First-principles data

When the (001) surface of Al2VO4 (space group Imma) is calculated with r2SCAN meta-GGA (remark: may be polar), the specific surface energy is 1.75 J m-2.

As measured, Cs2O (R-3m) has a formation enthalpy of -345.9 kJ/mol, or -1.195 eV/atom (298 K, thermochemical tables). We ran SCAN on anti-CdCl2-type Cs2O and found that its formation energy is -1.14 eV/atom.

When anatase-type ZrO2 (space group I41/amd) is calculated with r²SCAN+U, the magnetic moment per atom is 0.00 μ_B/atom.

We ran r²SCAN+rVV10 on WRuNbTe6 (space group P21) (remark: the magnetic order is undecided) and found that its largest atom-resolved magnetic moment is 0.36 Bohr magnetons, its volume magnetization μ0M is 0.00 T, its abs((N_↑ − N_↓)/(N_↑ + N_↓)) at EF is 0.00 % and its energy change from FM to the most stable non-FM ordering is -2 meV per magnetic atom.

We ran r2SCAN meta-GGA on Sc3N (space group R-3) and found that its calculated bandgap is 0.00 eV.

We ran r²SCAN+U on NiMgLa2O5 (space group C2/c) and found that its cell volume per atom is 12.7 A^3/atom.

We ran r2SCAN meta-GGA on Hf2Ag3B3 (space group Cmcm) and found that its cell volume per atom is 13.4 A^3/atom.

When Co2LaAs3 (space group Pbcm) is calculated with r²SCAN+rVV10, the cell volume per atom is 17.3 A^3/atom.

When the (102) In3Na surface (space group Pnma) is calculated with r2SCAN meta-GGA, the specific surface energy is 0.41 J m-2.

When Li2C2O4·10H2O (space group C2/m) is calculated with r²SCAN+rVV10, the formation energy is -1.17 eV/atom.

We ran r2SCAN meta-GGA on CsZr3F13 (space group P63mc) and found that its magnetic moment per atom is 0.00 μ_B/atom.

When ordered W0.5Mo0.5O3 (space group P212121) is calculated with HSE06 hybrid DFT, the magnetic moment per atom is 0.00 μ_B/atom.

Experiment gives Fe2Nb (C14 Laves (MgZn2 type), P63/mmc) a formation enthalpy of -40.8 kJ/mol, or -0.141 eV/atom (drop solution calorimetry). When Fe2Nb (space group Fd-3m) is calculated with r2SCAN meta-GGA, the formation energy is -0.02 eV/atom.

When AlP (F-43m) is measured, the cohesive energy is 198 kcal/mol. When AlP (cubic, F-43m) is measured, the density is 2.4 g/cm³ (300 K). When wurtzite AlP is calculated with r²SCAN+rVV10, the mass density is 2.35 g/cc, the ΔE vs. competing phases is -556 meV atom⁻¹ and the cohesive energy Ec is 4.37 eV/atom.

When ZrGe7 (space group Pmma) is calculated with r2SCAN meta-GGA, the formation energy is -0.19 eV/atom.

As measured, CrTe (P63/mmc) has a volume of 21.31 Å³/atom (diffraction). When CrTe (space group P42/mmc) is calculated with r2SCAN meta-GGA, the cell volume per atom is 30.2 A^3/atom.